In experiments on MgZnO2 (alloy, P63mc), the band gap is 4.5 eV (film). Calculations on the MgZnO2 (1 1 0) surface in P4/mmm (4.2 Å film) with HSE06@PBE yield a computed minimum direct energy gap of 4.190 eV.
Calculations on AlIn3P4 in P-43m with r2SCAN yield a bulk elastic modulus of 74 GPa.
With PET-OMat-S (machine-learned potential), we obtain for the (10-10) surface of MgGeN2 in R-3m (3.4 Å film) a surface energy σ of 1.95 J m-2.
Calculations on the neutral point defect V_Mg (next to 10 Mg and 2 Sb) in Mg14AgSb in P-6m2 (32-atom cell) with PBEsol yield a DOS within ~0.4 eV of EF of 0.422 states/eV per atom.
With PET-MAD-S 1.6 (machine-learned potential), we obtain for the neutral point defect V_Ge (next to 1 Ge and 3 Si) in Ge5Si3 in Pmm2 (32-atom cell, Si-rich) an E_f of 3.53 eV.
Calculations on Al2In2BP5 in Cm with SevenNet-0 (machine-learned potential) (remark: doubtful: the cell and its end members may not have kept one structure) yield a formation energy referenced to the Cm phases of In4BP5 and Al4BP5 of -4.401 meV per atom.
With optB88-vdW, we obtain for the FeNi2 (0 0 1) surface in P2/m (18.1 Å film) (remark: doubtful: it includes the strain energy of another functional's geometry) a surface energy σ of 2.59 J m-2.
Calculations on the point defect N_O in NaReO4 in I41/a (12.5% N) with PBEsol yield a total magnetization of the cell of 1 μB and a max. atomic spin moment ms of 0.452 μB.
When ScN (Fm-3m) is measured, the formation enthalpy is -1.474 eV/atom (single crystal, 298 K). With PET-MAD-S 1.6+D3(BJ) (machine-learned potential), we obtain for rock-salt ScN in Fm-3m a ΔEf of -2.32 eV per atom.
With PBEsol, we obtain for the PdNi (10-10) surface in R-3m (3.8 Å film) a surface energy σ of 2.06 J m-2.
Calculations on the AlSb (1 1 0) surface (6.6 Å film) with rSCAN (remark: doubtful: it includes the strain energy of another functional's geometry) yield a surface energy σ of 0.67 J m-2.
Calculations on the MgZnSe2 (10-10) surface in P63mc (7.2 Å film) with PBE yield an average distance from each atom to its closest neighbor of 2.455 Å, a slab thickness between the outermost nuclei of 6.977 Å and a minimum atomic pair distance r_min of 2.347 Å.
Calculations on the neutral point defect V_Se (site 6 of 7) in TiPt3SSe7 in Pm (24-atom cell, from the pure elements) with MACE-MPA-0 (machine-learned potential) (remark: doubtful: it includes the strain energy of another functional's geometry) yield an E_f of 1.39 eV.
Calculations on Zr3TiN4 in P4/mmm with PBEsol yield a DOS within ~0.4 eV of EF of 0.371 states/eV per atom.
Calculations on the (001) surface of Ti5Te4 in I4/m (3.7 Å film) with optB88-vdW yield an E_vac − E_CBM of 4.01 eV.
With SevenNet-l3i5 (machine-learned potential), we obtain for LuInO3 in R-3 a ΔEf of -2.60 eV per atom.
With r2SCAN, we obtain for a film, in (100) orientation, of MnFeB2 (about 7 Å thick (on the ordered crystal's own axes), with Ru for the outermost Fe) a DOS within ~0.2 eV of EF of 0.395 states/eV per atom, an electron spin polarization in an energy window around EF of -23.21 % and a max. atomic spin moment ms of 2.869 μB.
Calculations on the PtPdSi2 (0 1 0) surface in Pmc21 (6.0 Å film) with PBEsol yield a DOS within ~0.2 eV of EF of 0.471 states/eV per atom.
With r²SCANh, we obtain for the delafossite CuInO2 (11-20) surface in R-3m (6.6 Å film) a computed minimum direct energy gap of 1.284 eV.
Calculations on a 2D sheet of MnFeSeTe in Pmm2 (2 layers) with PBE+D3(BJ) yield an average distance from each atom to its closest neighbor of 2.433 Å, a thickness between the outermost atoms of 9.435 Å and an avg. interlayer spacing of 6.005 Å.
Calculations on Zr2CN in P4/mmm with PBE yield an a of 3.290 Å and a c-axis length of 4.649 Å.
With PBEsol, we obtain for Ga4PAs2Sb in Pm a computed band-gap energy of 0.00 eV.
Calculations on Ag4BrCl3 in Pm-3m with GFN1-xTB (tight binding) yield a Debye temperature from elastic constants of 146.7 K.
With PBEsol, we obtain for TaVNbN3 in P3 a mass per unit volume of 9.574 g cm⁻³, an average distance from each atom to its closest neighbor of 2.015 Å, an a of 5.092 Å, a c-axis length of 5.666 Å, an average distance d_avg from Ta to the 3 nearest atoms of 2.059 Å and an average distance d_avg from V to the 3 nearest atoms of 2.002 Å.
In the lab, SiO2 (phase not stated) shows an electron affinity of 0.9 eV. With LDA, we obtain for the cristobalite SiO2 (0 0 1) surface in P41212 (5.2 Å film) an E_vac − E_CBM of 4.72 eV.
Calculations on TaNbCN in R3m with PBE yield a DOS within ~0.2 eV of EF of 0.292 states/eV per atom and an average Fermi velocity of 7.674 10⁵ m/s.
Calculations on a neutral Li-on-Se antisite in Li8SeS3 in Pm-3m (48-atom cell, from the pure elements) with PBE+D3(BJ) (remark: doubtful: it includes the strain energy of another functional's geometry) yield an E_f of 6.59 eV.
With PBE, we obtain for the Al5As2Sb3 (1 0 0) surface in I-4m2 (4.2 Å film) a computed band-gap energy of 1.32 eV.
Calculations on InGa3As2Sb2 in Pm with PBEsol yield an a of 6.946 Å, a cell length b of 4.232 Å, a c-axis length of 7.325 Å, a mass per unit volume of 5.532 g cm⁻³, an average distance from each atom to its closest neighbor of 2.527 Å and a lattice parameter β (conventional cell) of 90.14 degrees.
Calculations on the neutral point defect V_N in zinc-blende AlN (54-atom cell, Al-rich) with MACE-MPA-0 (machine-learned potential) yield an E_f of 2.39 eV.
Calculations on the point defect In_Si in zinc-blende SiGe (1 in 27) with PBE (remark: doubtful: it includes the strain energy of another functional's geometry) yield a ΔE_sub of 0.96 eV.
Calculations on a (1 0 1)-oriented surface of tetrataenite (NiFe) (16.5 Å film) with PBE yield a DOS within ~0.2 eV of EF of 0.776 states/eV per atom, an electron spin polarization in an energy window around EF of -55.84 % and a max. atomic spin moment ms of 2.823 μB.